Simulation summary

Q: What does r²SCAN+rVV10 give for V2Mo2SSe7 (space group P3m1)?
A: The net magnetic moment is 0.16 μB/atom.

Task: estimate the DFT (PBEsol) result for Sn2Si3C2Ge3 (space group R3m) (+2.4% biaxial strain in the (0001) plane).
Answer: volume 19.7 Å³/atom

Task: estimate the r2SCAN meta-GGA result for Ti3MoSi3Ge (space group Pm) (-1% uniaxial strain along [100]).
Answer: density of states within about 0.2 eV of the Fermi level 0.504 states/eV per atom, energy relative to the unstrained cell 0.758 meV/atom and uniaxial stress, positive in tension -1.439 GPa

Q: What does LDA (VWN) give for Li2AgP (lithium silver phosphide) (space group P63/mmc) (at 1.5 GPa)?
A: The calculated band gap is 0.00 eV.

Task: estimate the DFT (PBEsol) result for TiTaC2 (titanium tantalum carbide) (space group R-3m).
Answer: density of states within about 0.2 eV of the Fermi level 0.292 states/eV per atom and mean Fermi velocity 6.790 10⁵ m/s

Q: What does r2SCAN meta-GGA give for ScLuO3 (space group R3)?
A: The volume is 12.7 Å³/atom.

Task: estimate the HSE03 result for lisitsynite (KBSi2O6) (at 1.5 GPa).
Answer: calculated band gap 7.20 eV

Q: What does DFT (PBEsol) give for BaPbSn2O6 (barium lead tin oxide) (space group Cm) (remark: doubtful: it relaxed to a cell whose proportions differ from the given one's by over 8%)?
A: The mean electron effective mass is 0.23 m_e.

Q: What does DFT-LDA give for W3O5Se4 (space group Amm2) (at 1.5 GPa)?
A: The volume is 20.2 Å³/atom.

Q: What does DFT (PBEsol) give for Cu2ScGaO4 (copper scandium gallium oxide) (space group P-3m1)?
A: The bulk modulus is 157 GPa.

Q: What does GFN1-xTB (tight binding) give for AgBr (space group Fm-3m) (on the lattice of AgCl)?
A: The mean electron effective mass is 0.43 m_e.
Measurements on unstrained AgBr (Fm-3m) find an electron mass of 0.215 m_e.

Q: What does DFT (PBEsol) give for Ta4HfC5 (tantalum hafnium carbide) (space group C2/m)?
A: The density of states within about 0.2 eV of the Fermi level is 0.271 states/eV per atom.

Task: estimate the PET-MAD-S 1.6 (machine-learned potential) result for NaLaZr2O6 (sodium lanthanum zirconium oxide) (space group Imm2) (+2% uniaxial strain along [010], other dimensions held).
Answer: energy relative to the unstrained cell 4.404 meV/atom and uniaxial stress, positive in tension 5.083 GPa

Task: estimate the DFT (PBE) result for Li2MnF6 (lithium hexafluoromanganate(IV)) (space group P-31c) (spins alternating (0001) planes).
Answer: net magnetic moment 0.00 μB/atom

Task: estimate the SevenNet-0 (machine-learned potential) result for Pb2Au3Sb3O8 (space group R32).
Answer: lowest optical phonon at the zone centre (negative if imaginary) -226.6 cm⁻¹

Q: What does MACE-MPA-0 (machine-learned potential) give for Sr2TiSnO6 (strontium titanium tin oxide) (space group I4/m)?
A: The volume is 12.9 Å³/atom.